At the PBE+D3(BJ) level, In4Ga4SSe7 (Pm) (under uniaxial strain of +2.4% in the [010] direction) shows a mean atomic volume of 26.8 Å³/atom.

At the DFT (PBE) level, In2GaAlN4 (I-4) shows a mean atomic volume of 13.4 Å³/atom.

At the DFT-LDA level, face-centered cubic Tl shows a mean atomic volume of 27.6 Å³/atom. As measured, Tl (P63/mmc) has a volume of 28.04 Å³/atom (5 K, diffraction).

At the PET-OMat-S (machine-learned potential) level, Co5Ni2SiGe3 (P-6m2) (at 3 GPa) shows a mean atomic volume of 11.9 Å³/atom.

According to DFT (PBE), TiZrCrN3 (P3m1) has a mean atomic volume of 10.1 Å³/atom.

According to SevenNet-0 (machine-learned potential), BaSrNbZrO6 (Pmmm) has a mean atomic volume of 14.5 Å³/atom.

According to SCAN, Hf2CoNi2Si4 (Imm2) (at 2.5 GPa) has a mean atomic volume of 14.8 Å³/atom.

According to PET-MAD-S 1.6 (machine-learned potential), MgV2O6 (C2/m) (under uniaxial strain of -1.6% in the [100] direction) has a mean atomic volume of 13.1 Å³/atom. Experiment gives unstrained MgV2O6 (C2/m) a volume of 11.28 Å³/atom (diffraction).